Crystal	Space group	System	Functional	Remark	Result	lab value
Bi2MnTe4	-	ultrathin sheet, isotropic in-plane strain of +1.6%	r²SCAN	-	ionization potential (IP) 5.06 eV	-
NiSi	Pmmn	-	PBEsol	-	cell volume per atom 11.4 Å^3/atom	NiSi (Pnma): volume = 12.10 Å³/atom (diffraction)
NbAs	I41md	biaxial ε_∥ = +1.2%, (001) plane	PBEsol	-	a-axis lattice constant 3.482 Å; lattice parameter c 11.44 Å; ρ 8.035 g/cm3; mean NN distance 2.609 Å; minimum distance from Nb to its nearest neighbors 2.609 Å; maximum distance from Nb to its first-shell neighbors 2.627 Å	unstrained NbAs (I41md): a = 3.45, c = 11.671 Å (single crystal, 295 K, single-crystal X-ray diffraction); unstrained NbAs (tetragonal, I41md): density = 7.93 g/cm³
KCsHCl	P4mm	-	optB88-vdW	without LO-TO splitting	top zone-centre optical mode 754 cm^-1	-